First-principles data

Within DFT-r2SCAN, Li2VMoO4 [P-1] is found to have a V/N of 9 Å3/atom.
Pb2GeSiO8 [C2/m] was studied in DFT-r2SCAN (remark: doubtful), where its V/N equals 11 Å3/atom.
Within PET-OMAD-S (machine-learned potential), SnPb3Se4 [Pm-3m] is found to have a V/N of 28 Å3/atom.
BaSnGe2 [Cmcm] was studied in DFT (LDA), where its V/N equals 26 Å3/atom.
Within DFT-r2SCAN, ZrOs2 [P63/mmc] is found to have a V/N of 17 Å3/atom. Experiment gives it a volume of 16.57 Å³/atom (diffraction).
HfZr2N3 [P-3m1] was studied in PET-MAD-S 1.6 (machine-learned potential), where its V/N equals 12 Å3/atom.
Within PET-OMat-S (machine-learned potential), L12 Ni3Pt [Pm-3m] is found to have a V/N of 12 Å3/atom.
Within DFT-PBEsol, Ba2ZrSnO6 [P4/mmm] is found to have a V/N of 14 Å3/atom.
Within DFT-PBEsol, ScGa2AlN4 [P3m1] is found to have a V/N of 12 Å3/atom.
Within SCC-DFTB (tight binding), 4H-Ag is found to have a V/N of 19 Å3/atom. Experimentally, it has a volume of 18.04 Å³/atom (diffraction).
Within DFT-PBEsol, ScV2Ni2N5 [Cmmm] is found to have a V/N of 14 Å3/atom.
Within PET-MAD-S 1.6 (machine-learned potential), SnSi2 [P-3m1] is found to have a V/N of 25 Å3/atom.
Within SevenNet-l3i5 (machine-learned potential), TlAlF4 [P4/mmm] is found to have a V/N of 15 Å3/atom. In experiments on TlAlF4 (P4/mmm), the volume is 13.87 Å³/atom (diffraction).
CsRbCd2Br6 [Fm-3m] was studied in DFT-r2SCAN, where its V/N equals 34 Å3/atom.
Within PET-OMat-S (machine-learned potential), WAl12 [Im-3] is found to have a V/N of 17 Å3/atom.
Mg3ZnCd2S3Se3 [P31m] was studied in DFT-PBEsol, where its V/N equals 24 Å3/atom.